{"formula": "antifluorite Na2S", "sg": "Fm-3m", "observed": "volume = 23.39 Å³/atom (diffraction)", "xc": "PBEsol+D3(BJ)", "volume per atom [Å^3/atom]": 21.6}
{"formula": "AlNaSi2N4", "sg": "I-4", "xc": "PET-OMAD-S+D3(BJ) (machine-learned potential)", "Voigt–Reuss–Hill shear modulus [GPa]": 76.96, "Young's modulus (Voigt–Reuss–Hill average) [GPa]": 203.4, "elastic stiffness constant C11 [GPa]": 316.4, "elastic stiffness constant C12 [GPa]": 124.9, "elastic stiffness constant C13 [GPa]": 171.0, "elastic stiffness constant C33 [GPa]": 190.4}
{"formula": "tetragonal HfO2", "observed": "HfO2 (P21/c): volume = 11.53 Å³/atom (diffraction)", "xc": "MACE-MPA-0+D3(BJ) (machine-learned potential)", "volume per atom [Å^3/atom]": 11.0}
{"formula": "ordered Ta3Ge0.5Si0.5", "sg": "Pm-3", "xc": "MACE-MPA-0 (machine-learned potential)", "frequency of the lowest Γ-point optical mode (negative values denote imaginary frequencies) [cm-1]": 83.01}
{"formula": "InAgS2", "sg": "R3m", "observed": "InAgS2 (phase not stated): band gap = 1.87 eV (approximate)", "xc": "HSE06@PBE", "calculated bandgap [eV]": 1.41}
{"formula": "Al2Ga3InP6", "sg": "P-4m2", "xc": "GGA-PBE", "hole conductivity effective mass (directional harmonic mean) [m_e]": 0.263}
{"formula": "SrMn2BiO6", "sg": "I4mm", "case": "no spin", "xc": "DFT-LDA", "near-Fermi-level density of states (DOS, window half-width ≈ 0.2 eV) [states/eV per atom]": 1.144, "ΔE vs. FM start [meV per Mn atom]": 715.7}
{"formula": "hexagonal TiZnO3", "xc": "GGA-PBEsol", "hole conductivity effective mass (directional harmonic mean) [m_e]": 1.405}
{"formula": "Cu7InO4", "sg": "C2/m", "xc": "r²SCAN", "conduction-band effective mass [m_e]": 0.21}
{"formula": "ordered In0.25Ga0.75Se", "sg": "P3m1", "xc": "PBE+D3(BJ)", "calculated bandgap [eV]": 0.63}
{"formula": "IrRuGeSi", "sg": "P4mm", "case": "-1% biaxial strain in the (001) plane", "xc": "SevenNet-l3i5 (machine-learned potential)", "remark": "without LO-TO splitting", "ω_max(Γ) [cm-1]": 332}
{"formula": "β-tridymite SiO2", "sg": "P63/mmc", "case": "-2.4% uniaxial strain along [11-20]", "observed": "unstrained SiO2 (phase not stated): band gap = 9.0 eV (indirect)", "xc": "r²SCAN", "calculated bandgap [eV]": 5.97}
{"formula": "ordered Ga0.875Al0.125As", "sg": "Cm", "xc": "r²SCAN", "conduction-band effective mass [m_e]": 0.04}
{"formula": "TaTiGe2", "sg": "Pmm2", "case": "+1.2% biaxial strain in the (001) plane", "xc": "GGA-PBEsol", "volume per atom [Å^3/atom]": 16.2}
{"formula": "CSe2", "sg": "Ima2", "xc": "GGA-PBE", "calculated direct band gap [eV]": 1.393}
{"formula": "Al7As3PSb3", "sg": "P1", "xc": "GGA-PBE", "hole conductivity effective mass (directional harmonic mean) [m_e]": 0.225}
{"formula": "spinel Sc2ZnO4", "case": "-2% biaxial strain in the (001) plane", "xc": "rev-vdW-DF2", "calculated bandgap [eV]": 3.07}
{"formula": "HgAsSe2", "sg": "R-3m", "xc": "r²SCAN", "near-Fermi-level density of states (DOS, window half-width ≈ 0.2 eV) [states/eV per atom]": 0.443, "average electron speed at the Fermi level [10⁵ m/s]": 7.574}
{"formula": "NiMgF4", "sg": "Cmmm", "xc": "GGA-PBEsol", "frequency of the lowest Γ-point optical mode (negative values denote imaginary frequencies) [cm-1]": 72.45}
{"formula": "SnZrSr2O6", "sg": "P4/mcc", "xc": "r²SCAN", "energy relative to the ordered I4/m structure [meV per atom]": 7.452}
{"formula": "In3B5N8", "sg": "P3m1", "xc": "PBE+D3(BJ)", "calculated density [g/cc]": 4.643, "average distance from each atom to its closest neighbor [Å]": 1.813, "lattice parameter a [Å]": 2.648, "lattice parameter c [Å]": 30.06, "In-site bond distance averaged over the first neighbor shell [Å]": 2.296}
{"formula": "In2GaNSb2", "sg": "P3m1", "xc": "PET-OMat-S (machine-learned potential)", "volume per atom [Å^3/atom]": 26.9}
{"formula": "Ti2PbCaO6", "sg": "P4mm", "xc": "GW (G0W0@PBE)", "calculated bandgap [eV]": 3.83}
{"formula": "thortveitite-type Cd2As2O7", "xc": "r²SCAN", "ΔEf [eV per atom]": -1.42}